{"compound": "orthorhombic NbMo", "space_group": "Cmmm", "system": "(010) face, 11.4 Å film", "method": "PW91", "work function φ [eV]": 4.52}
{"compound": "InGaS2", "space_group": "P63mc", "method": "r2SCAN+D3(BJ)", "CBM effective mass [mₑ]": 0.20}
{"compound": "trigonal ordered Mg0.5Zn0.5O", "space_group": "P3m1", "system": "(11-20) face, 4.9 Å film", "method": "PBE0@PBE", "electron affinity (EA) [eV]": 2.79}
{"compound": "monoclinic LiPS3", "space_group": "C2/m", "system": "(110) face, 11.3 Å film", "method": "PBE0@PBE", "computed smallest direct gap [eV]": 4.056}
{"compound": "ilmenite-type zinc metatitanate", "space_group": "R-3", "system": "(0001) face, 9.2 Å film", "method": "DFT (PBEsol)", "surface energy per unit area [J/m²]": 0.64}
{"compound": "orthorhombic Ba7Ga4As9", "space_group": "Pmmn", "system": "substitutional Si on the As site (site 5 of 5), 1 in 18", "method": "DFT (PBEsol)", "remark": "doubtful", "energy of substitution [eV]": 1.83}
{"compound": "byströmite (magnesium antimonate)", "system": "(100) face, 7.0 Å film", "method": "r2SCAN meta-GGA", "surface energy per unit area [J/m²]": 1.46}
{"compound": "CdCl2-type nickel chloride", "space_group": "R-3m", "system": "under -4.5% of biaxial strain in the (0001) plane", "lab value": "unstrained NiCl2 (R-3m): a = 3.48 Å", "method": "PBE+D3(BJ)", "cell parameter a [angstrom]": 3.293, "unit-cell parameter c [angstrom]": 17.61}
{"compound": "HfNbW2C3", "space_group": "R3m", "system": "(11-20) surface, 4.7 Å film", "method": "DFT (PBE)", "surface energy per unit area [J/m²]": 2.85}
{"compound": "orthorhombic FeNiB2", "space_group": "Amm2", "system": "(010) face, 8.6 Å film", "method": "PET-OMat-S (machine-learned potential)", "surface energy per unit area [J/m²]": 2.84}
{"compound": "kieserite-type MgH2SeO5", "method": "HSE06@PBE", "computed band gap [eV]": 5.43}
{"compound": "monoclinic Hf2TiSnO8", "space_group": "P2", "method": "DFT (PBE)", "cell parameter a [angstrom]": 5.584, "b lattice parameter [angstrom]": 5.589, "unit-cell parameter c [angstrom]": 5.946}
{"compound": "tetragonal CrAu4", "space_group": "I4/m", "system": "(110) face, 4.6 Å film", "method": "PET-OMat-S (machine-learned potential)", "surface energy per unit area [J/m²]": 0.98}
{"compound": "C15 ZrMo2", "system": "neutral Zr-site vacancy, 24-atom cell", "method": "rSCAN", "DOS within ~0.4 eV of EF [states/eV per atom]": 0.795}
{"compound": "layered hexagonal aluminum nitride", "space_group": "P63/mmc", "system": "(0001) face, 18.8 Å film", "lab value": "AlN (F-43m): smallest direct gap 5.93 eV (film, spectroscopic ellipsometry)", "method": "HSE06@PBE", "computed smallest direct gap [eV]": 4.260}
{"compound": "h-magnesium oxide", "lab value": "MgO (NaCl type, Fm-3m): band gap 8.0 eV", "method": "DFT (PBE)", "computed band gap [eV]": 3.41}
{"compound": "Co4NiPt3B4", "space_group": "Amm2", "method": "DFT (PBEsol)", "remark": "doubtful: the average over energy may be far from the value at the Fermi level itself, and can even change the other way", "DOS within ~0.4 eV of EF [states/eV per atom]": 0.790, "electron spin polarization in an energy window around EF [%]": -38.17}
{"compound": "C49 TiSi2", "space_group": "Cmcm", "system": "(001) surface, 3.6 Å film", "method": "r2SCAN meta-GGA", "DOS within ~0.2 eV of EF [states/eV per atom]": 0.629}
{"compound": "trigonal Ti2NbAl3", "space_group": "P-3m1", "method": "LDA (VWN)", "DOS within ~0.2 eV of EF [states/eV per atom]": 0.656}
{"compound": "monoclinic ordered Ta0.5Nb0.5Al3", "space_group": "C2/m", "method": "DFT (PBE)", "DOS within ~0.4 eV of EF [states/eV per atom]": 0.166}
{"compound": "trigonal Ga3PAs2", "space_group": "P3m1", "system": "neutral P-site vacancy, 24-atom cell", "method": "DFT (PBEsol)", "computed electronic gap between occupied and empty levels [eV]": 0.000}
{"compound": "tetragonal strontium carbide", "space_group": "I4/mmm", "system": "substitutional La on the Sr site, 1 in 8", "method": "r2SCAN+rVV10", "remark": "doubtful: the moment doesn't fit the electron count, so bands are partly filled on this k-mesh", "computed width of the largest electronic gap close to EF [eV]": 1.554, "computed electronic gap between occupied and empty levels [eV]": 0.000}
{"compound": "hexagonal-diamond germanium", "space_group": "P63/mmc", "lab value": "Ge (P63/mmc): a = 3.986, c = 6.577 Å (nanostructure, synchrotron X-ray diffraction); Ge (diamond, Fd-3m): density 5.32 g/cm³ (298 K)", "method": "DFT (PBE)", "cell parameter a [angstrom]": 4.062, "unit-cell parameter c [angstrom]": 6.700, "ρ [g/cm3]": 5.040, "average distance from each atom to its closest neighbor [angstrom]": 2.492, "smallest separation between two non-hydrogen atoms [angstrom]": 2.492}
{"compound": "orthorhombic AgLiS", "space_group": "Cmcm", "method": "DFT (PBE)", "average volume per atom [Å^3/atom]": 19.2}
{"compound": "cubic Cs2TeCl6 (cesium tellurium chloride)", "space_group": "Fm-3m", "system": "(111) face, 11.6 Å film", "method": "DFT-LDA", "ionization potential (IP) [eV]": 6.23}
{"compound": "hexagonal NaPt3B", "space_group": "P6/mmm", "system": "neutral B-site vacancy, 30-atom cell, from the pure elements", "method": "PET-OMat-S (machine-learned potential)", "formation energy [eV]": 1.93}
{"compound": "hexagonal Ni3Zn2O8", "space_group": "P63mc", "system": "neutral Zn interstitial, 26-atom cell", "method": "DFT (PBE)", "cell spin magnetic moment [μ_B]": 1.964, "largest atomic spin magnetic moment [μ_B]": 0.411}
{"compound": "ThCr2Si2-type BaRh2As2", "system": "(101) face, 11.5 Å film", "method": "r2SCAN+rVV10", "DOS within ~0.2 eV of EF [states/eV per atom]": 0.471}
{"compound": "SrSi2", "space_group": "P4332", "system": "Sb substituting for Si, 1 in 16", "method": "DFT (PBEsol)", "energy of substitution [eV]": 0.41}
{"compound": "HfZr2N3", "space_group": "P-3m1", "system": "(10-10) surface, 11.1 Å film", "method": "MACE-MPA-0 (machine-learned potential)", "surface energy per unit area [J/m²]": 2.31}
{"compound": "trigonal ZrSSe", "space_group": "P3m1", "system": "two-dimensional (2D) nanosheet, 2 layers", "method": "GLLB-SC", "computed smallest direct gap [eV]": 2.031}
{"compound": "monoclinic HfSnTe3S", "space_group": "Pm", "system": "neutral Te-site vacancy (site 3 of 3), 24-atom cell, from the pure elements", "method": "DFT-LDA", "remark": "doubtful: it includes the strain energy of another functional's geometry", "formation energy [eV]": 0.81}